First-principles data

compound	space group	case	theory	remark	result	expt.
trigonal Cd3SeTe2	P3m1, #156	+1% uniaxial strain along [1-100]	bond-order (force field)	-	volume 31.9 Å3/atom	-
tetragonal CaTi3O6	P4/mmm, #123	-	PBEsol	-	ρ 4.169 g/cm^3; mean nearest-neighbour (NN) spacing 2.057 Å; cell length a 3.820 Å; c-axis lattice parameter 7.635 Å; average of the 12 shortest interatomic distances from the Ca site 2.737 Å	-
monoclinic Mo4Se3Te5	Pm, #6	at 2 GPa	r2SCAN+D3(BJ)	doubtful: the average over energy may be far from the value at the Fermi level itself, and can even change the other way	density of electronic states g(E) within roughly 0.4 eV on either side of the Fermi level 0.292 states/eV per atom	-
tetragonal In3SbS4	I-42m, #121	-	PBEsol	-	volume 29.2 Å3/atom	-
HfSSe	P3m1	+0.5% biaxial strain in the (0001) plane	MACE-MPA-0+D3(BJ) (machine-learned potential)	-	softest optical mode frequency at q = 0 (negative if unstable) 125.7 cm-1	-
tetragonal FeMn2Ni	P4/mmm, #123	on the lattice of FePt2Ni	PBEsol	doubtful	magnetic moment per atom 2.29 μB per atom	-
monoclinic Ge8SSe7	Cm, #8	-0.75% uniaxial strain along [010]	rev-vdW-DF2	-	electron band mass 0.24 m_e	-
monoclinic Ga6P4SbAs	Pm, #6	-3.6% biaxial strain in the (001) plane	revPBE	doubtful: the gap is so narrow that the bands may be inverted	electron band mass 0.24 m_e	-
monoclinic Sn2Ge3Se2Te3	Cm, #8	+1.5% biaxial strain in the (001) plane	PBEsol	-	maximum first-shell bond length around tin 3.238 Å; lattice strain Δd/d0 of the (001) planes -0.629 %	-
rhombohedral CdZnTe2	R3m, #160	+1% biaxial strain in the (0001) plane	GLLB-SC	-	electron band mass 0.08 m_e	-
orthorhombic PdS2	Pbca, #61	+0.8% biaxial strain in the (010) plane	PBE+D3(BJ)	-	computed band gap Eg 0.00 eV	unstrained PdS2 (Pbca): band gap 0.7 eV
trigonal NbWS3Te	P3m1, #156	-	PBE	doubtful: it includes the strain energy of another functional's geometry	E_f -0.71 eV atom⁻¹	-
CdSnO2	P4mm	-	HSE06@PBE	-	computed band gap Eg 1.24 eV	-
hexagonal WVS4	P-6m2, #187	+1% biaxial strain in the (0001) plane	HSE06	-	computed band gap Eg 0.00 eV	-
trigonal In3AlN4	P3m1, #156	-	PBEsol	-	volume 14.1 Å3/atom	-
cubic Ir	Fd-3m, #227	-	PBEsol	without LO-TO splitting	highest phonon wavenumber at q = 0 (without LO–TO splitting) 327 cm-1	-